{"formula": "MoSeTe", "sg": "P63mc", "case": "two-dimensional (2D) nanosheet, N = 2 layers", "xc": "hybrid DFT (HSE06)", "remark": "doubtful", "electron affinity [eV]": 3.3}
{"formula": "LiAgF2", "sg": "Pmn21", "case": "(110) surface, 8.5 Å film", "xc": "DFT-PBE", "electron affinity [eV]": 4.7}
{"formula": "geikielite (magnesium metatitanate)", "case": "(0001) facet, thickness t = 4.7 Å", "xc": "rigid-ion Morse (force field)", "γ_surf [J/m2]": 2.4}
{"formula": "Ca4OF6", "sg": "P42/nmc", "xc": "DFT-PBEsol", "conduction-band effective mass [m_e]": 0.57}
{"formula": "LaLuO3 (lanthanum lutetium oxide)", "sg": "P3m1", "case": "(11-20) facet, thickness t = 5.6 Å", "xc": "PBE+D3", "calculated E_g^dir [eV]": 2.931, "experiment": "bulk LaLuO3 (perovskite, Pnma): optical gap 5.6 eV"}
{"formula": "(100) ferroelectric orthorhombic zirconium oxide surface", "case": "thickness t = 13.3 Å", "xc": "RPBE", "IP [eV]": 6.9}
{"formula": "InAlO3", "sg": "R3m", "case": "(11-20) surface, 6.5 Å film", "xc": "DFT-PBEsol", "γ_surf [J/m2]": 1.4}
{"formula": "Zr3NbC4", "sg": "R-3m", "case": "point defect C_i^{×}, 32-site supercell", "xc": "DFT-PBEsol", "maximum displacement of a host atom from its unrelaxed position [Å]": 0.345}
{"formula": "PtPd2Hg", "sg": "C2/m", "xc": "vdW-DF-C09", "density of electronic states g(E) within roughly 0.2 eV on either side of the Fermi level [states/eV per atom]": 0.934, "mean Fermi velocity ⟨v_F⟩ [10⁵ m/s]": 3.098}
{"formula": "Ga2AlPSb2", "sg": "P3m1", "xc": "DFT-PBE", "density of electronic states g(E) within roughly 0.4 eV on either side of the Fermi level [states/eV per atom]": 0.062}
{"formula": "Ti2CN", "sg": "R-3m", "case": "point defect v_Ti^{×}, vs. pure elements, 28 atoms/cell", "xc": "DFT-PBEsol", "ΔE_f [eV]": 6.2}
{"formula": "ordered SnS1.5Se0.5", "sg": "R-3m", "case": "point defect Bi_Se, site fraction 1/4", "xc": "DFT-PBE", "calculated energy gap between occupied and unoccupied states [eV]": 0.000}
{"formula": "Pt2B", "sg": "P63/mmc", "xc": "DFT-PBE", "lattice constant a [Å]": 2.939, "cell length c [Å]": 10.42}
{"formula": "Cd3SSeTe", "sg": "P3m1", "case": "point defect Zn_Cd (site 6 of 6), site fraction 1/18", "xc": "PET-OMat-S (machine-learned potential)", "substitution energy E_sub [eV]": 0.1}
{"formula": "CaIrO3", "sg": "Cmcm", "xc": "SevenNet-l3i5 (machine-learned potential)", "mean atomic volume [Å3/atom]": 12, "experiment": "volume 11.31 Å³/atom (293 K, diffraction)"}
{"formula": "AuTeI", "sg": "P21/c", "case": "(001) surface, 7.1 Å film", "xc": "PET-OMat-S (machine-learned potential)", "γ_surf [J/m2]": 0.0}
{"formula": "(100) MnFe6 surface", "sg": "C2/m", "case": "thickness t = 10.1 Å", "xc": "DFT-PBEsol", "remark": "doubtful", "work function Φ [eV]": 4.4}
{"formula": "ordered ZnGa0.5In1.5O4", "sg": "R-3m", "xc": "DFT-PBE", "conduction-band effective mass [m_e]": 0.18}
{"formula": "HgTe", "sg": "F-43m", "case": "(110) surface, 11.5 Å film", "xc": "DFT-PBEsol", "average distance from each atom to its closest neighbor [Å]": 2.777, "slab thickness between the outermost nuclei [Å]": 9.629, "closest atom–atom distance [Å]": 2.754}
{"formula": "SnSiO4", "sg": "Cmmm", "xc": "DFT-PBEsol", "mean atomic volume [Å3/atom]": 10}
{"formula": "GaAl2N3", "sg": "P-3m1", "case": "point defect v_N^{×} (next to 3 Al and 3 Ga), 24-site supercell", "xc": "hybrid DFT (HSE06)", "remark": "doubtful", "net spin magnetic moment per cell [μ_B]": 0.500, "maximum spin magnetic moment on a single atom [μ_B]": 0.054}
{"formula": "Heusler TiRu2Al", "case": "point defect Al_Ru^{×}, vs. pure elements, 32 atoms/cell", "xc": "DFT (r2SCAN)", "ΔE_f [eV]": -0.2}
{"formula": "(110) half-Heusler MnPtSb surface", "case": "thickness t = 4.4 Å", "xc": "BLYP", "remark": "doubtful: it includes the strain energy of another functional's geometry", "γ_surf [J/m2]": 0.6}
{"formula": "Al3AsSb2", "sg": "I-4m2", "xc": "DFT (LDA)", "remark": "doubtful", "mean atomic volume [Å3/atom]": 26}